Within hybrid DFT (HSE06), BaAgCuSeS (C2/m, monoclinic) is found to have a calculated band gap of 2.1 eV.

Within MS0, Rh<sub>3</sub>CoRu<sub>3</sub>Ti (Pmm2, orthorhombic) is found to have a calculated band gap of 0.0 eV.

A (10-10) thin film of CaMgAu<sub>2</sub> (slab thickness of about 9 Å, surface indexed in the ordered cell) was studied in DFT (PBEsol), where its calculated band gap equals 0.0 eV.

Within rev-vdW-DF2, VMo<sub>2</sub> (I4/mmm, tetragonal) is found to have a calculated band gap of 0.0 eV.

HgZnTe2 (Pmn21) was studied in HISS+SOC, where its calculated band gap equals 0.9 eV.

BaSrPtO3 (C2/m) was studied in DFT (PBEsol), where its calculated band gap equals 0.5 eV.

A (010) thin film of sodium metagallate (≈7-Å-thick layer) was studied in HISS, where its calculated band gap equals 4.9 eV.

Within hybrid DFT (HSE06), the (001) surface of Rb2CuCl2Br2 (Cmce) (7.1 Å film) is found to have a calculated band gap of 2.5 eV. Experiment gives bulk Rb2CuCl2Br2 (Cmce) an optical gap of 1.88 eV (powder, called the band gap by the source).

Within PBEsol+DMFT, Ag<sub>2</sub>CrGaF<sub>8</sub> (Cmmm, orthorhombic) is found to have a calculated band gap of 2.2 eV.

A (110) slab of Ti<sub>2</sub>W<sub>2</sub>C<sub>3</sub> (C2/m, monoclinic) (8.7 Å thick layer) was studied in DFT (LDA), where its calculated band gap equals 0.0 eV.

Within hybrid DFT (HSE06), YbAl<sub>2</sub>Ge<sub>2</sub> (P-3m1, trigonal) is found to have a calculated band gap of 0.0 eV.

Within DFT (r2SCAN), TaWMo2Ru2Pt2 (Cmmm) is found to have a calculated band gap of 0.0 eV.

ordered W<sub>0.5</sub>Mo<sub>0.5</sub>Ge<sub>2</sub> (P4/mmm, tetragonal) was studied in PBEsol+DMFT, where its calculated band gap equals 0.0 eV.

The (100) surface of Mg3S2Se (Immm) (3.7 Å film) was studied in GW (G₀W₀@PBEsol), where its calculated band gap equals 4.1 eV.

Within hybrid DFT (HSE06), a (11-20) slab of ordered Ga<sub>0.5</sub>Al<sub>0.5</sub>Bi (R3m, rhombohedral) (4.5 Å thick layer) is found to have a calculated band gap of 1.4 eV.

Within hybrid DFT (HSE06), a (001) slab of IrPTe (Pbca, orthorhombic) (6.1 Å thick layer) is found to have a calculated band gap of 1.5 eV.

Within hybrid DFT (HSE06), a (10-10) slab of PtNi<sub>3</sub> (R-3m, rhombohedral) (6.8 Å thick layer) is found to have a calculated band gap of 0.0 eV.

A (10-10) film of PrCd2 (about 9 Å thick, with Pb for the outermost Cd) was studied in hybrid DFT (HSE06), where its calculated band gap equals 0.0 eV.

Within HISS, a (100) slab of double perovskite strontium cobalt tungstate (I4/m, tetragonal) (5.5 Å thick layer) (remark: not the ground state) is found to have a calculated band gap of 4.9 eV.

Within DFT (r2SCAN), a (010) slab of TaW<sub>2</sub>B<sub>4</sub> (Immm, orthorhombic) (8.0 Å thick layer) is found to have a calculated band gap of 0.0 eV.

Within PBEsol+DMFT, VMnCoSi (F-43m, cubic) is found to have a calculated band gap of 0.0 eV.

Within hybrid DFT (HSE06), the (100) surface of HfAu5 (C2/m) (4.4 Å film) is found to have a calculated band gap of 0.0 eV.

Within hybrid DFT (HSE06), the (100) surface of Pb4SnSe2Te3 (I4mm) (8.9 Å film) is found to have a calculated band gap of 1.1 eV.

InAu7Ge2 (I4/mmm) was studied in hybrid DFT (HSE06), where its calculated band gap equals 0.0 eV.